{"compound": "PtNiAl2", "space_group": "P4/mmm", "system": "P4/mmm order with 33% unlike pairs", "method": "PET-OMat-S (machine-learned potential)", "volume [Å³ per atom]": 13.4}
{"compound": "rhombohedral Sc2SeTe2", "space_group": "R-3m", "method": "r²SCAN+rVV10", "volume [Å³ per atom]": 27.6}
{"compound": "orthorhombic La2Cu2O5", "space_group": "Pbam", "system": "(001) in-plane biaxial strain of -1.2%", "measured": "unstrained La2Cu2O5 (Pbam): volume = 12.52 Å³/atom (296 K, diffraction)", "method": "MACE-MPA-0 (machine-learned potential)", "volume [Å³ per atom]": 12.4}
{"compound": "trigonal Ge2Ga2S5", "space_group": "P-3m1", "system": "(0001) in-plane biaxial strain of -2.4%", "method": "LDA", "volume [Å³ per atom]": 17.7}
{"compound": "tetragonal Ca2SnPbAsP", "space_group": "P4mm", "system": "(001) in-plane biaxial strain of +1%", "method": "HISS", "volume [Å³ per atom]": 27.6}
{"compound": "tetragonal Cd2InVAs4", "space_group": "I-4", "system": "(001) in-plane biaxial strain of +1.5%", "method": "r²SCAN", "volume [Å³ per atom]": 26.5}
{"compound": "monoclinic Cs2TiF2Cl4", "space_group": "C2/m", "method": "GGA-PBEsol", "volume [Å³ per atom]": 27.9}
{"compound": "Cd3Zn2Te4Se", "space_group": "Cm", "system": "at 3 GPa", "method": "GGA-PBEsol", "volume [Å³ per atom]": 28.5}